{"formula": "SnSi₃", "sg": "P-4m2", "case": "uniaxial strain ε = +1.5% along [100]", "xc": "DFT (PBEsol)", "volume [Å³/atom]": 23.4}
{"formula": "beta-SrGeP₂O₈", "lab value": "SrGeP2O8 (C2/c): volume = 12.17 Å³/atom (293 K, diffraction)", "xc": "r2SCAN meta-GGA", "volume [Å³/atom]": 12.2}
{"formula": "Ta2WSi6", "sg": "C222", "xc": "SevenNet-0 (machine-learned potential)", "volume [Å³/atom]": 14.3}
{"formula": "TiTaAu", "sg": "P4/nmm", "xc": "rev-vdW-DF2", "volume [Å³/atom]": 17.2}
{"formula": "CuAgGa2Br8", "sg": "C2", "xc": "HSE06 hybrid DFT", "volume [Å³/atom]": 34.7}
{"formula": "MgPbCdSnTe₄", "sg": "P2/m", "xc": "SCAN", "volume [Å³/atom]": 30.2}
{"formula": "Hf₂TaN₃", "sg": "Immm", "xc": "HSE03+SOC", "volume [Å³/atom]": 11.2}
{"formula": "BaPtZnGa2", "sg": "I-4m2", "xc": "r2SCAN+SOC", "volume [Å³/atom]": 21.9}
{"formula": "CdI2-type HfS₂", "xc": "PET-MAD-S 1.6+D3(BJ) (machine-learned potential)", "volume [Å³/atom]": 22.3}
{"formula": "NaAgLiSb", "sg": "P6₃mc", "case": "(0001) in-plane biaxial strain of -0.5%", "xc": "PBEsol0", "volume [Å³/atom]": 21.1}
{"formula": "Sn2S3Se", "sg": "Ima2", "case": "-2% biaxial strain in the (001) plane", "xc": "DFT-LDA", "volume [Å³/atom]": 22.5}
{"formula": "Ta₃Mo₂", "sg": "I4/mmm", "xc": "mBEEF", "volume [Å³/atom]": 16.4}
{"formula": "Ta₄TiN₅", "sg": "P-6m2", "xc": "SevenNet-l3i5 (machine-learned potential)", "volume [Å³/atom]": 10.8}
{"formula": "InGa₃As₂Sb₂", "sg": "Amm2", "xc": "PET-MAD-S 1.6 (machine-learned potential)", "volume [Å³/atom]": 27.3}
{"formula": "Ta₂VCu", "sg": "P4₂/mmc", "xc": "SevenNet-0 (machine-learned potential)", "volume [Å³/atom]": 15.9}
{"formula": "Zr₃S₃Se₂Te", "sg": "P3m1", "xc": "rVV10", "volume [Å³/atom]": 25.3}
{"formula": "LaLiSTe", "sg": "R-3m", "xc": "DFT (PBEsol)", "volume [Å³/atom]": 26.7}
{"formula": "WMoRh2", "sg": "Cmmm", "xc": "PET-OMAD-S (machine-learned potential)", "volume [Å³/atom]": 14.3}
{"formula": "EuOH", "sg": "R-3m", "case": "-4.5% biaxial strain in the (0001) plane", "xc": "optPBE-vdW", "volume [Å³/atom]": 13.1}
{"formula": "Hg₃Al₃S₃IBr₂", "sg": "P31m", "xc": "r2SCAN meta-GGA", "volume [Å³/atom]": 28.9}
{"formula": "CoPdZn₁₀", "sg": "C2/m", "xc": "PET-OMat-S (machine-learned potential)", "volume [Å³/atom]": 14.1}
{"formula": "SiC", "sg": "C2/m", "lab value": "SiC (R3m): volume = 10.36 Å³/atom (diffraction)", "xc": "TPSS", "volume [Å³/atom]": 10.9}
{"formula": "CoFeO₃", "sg": "R3c", "xc": "SevenNet-0 (machine-learned potential)", "volume [Å³/atom]": 10.0}
{"formula": "BaPbMo₂O₆", "sg": "Fm-3m", "xc": "r2SCAN meta-GGA", "volume [Å³/atom]": 13.0}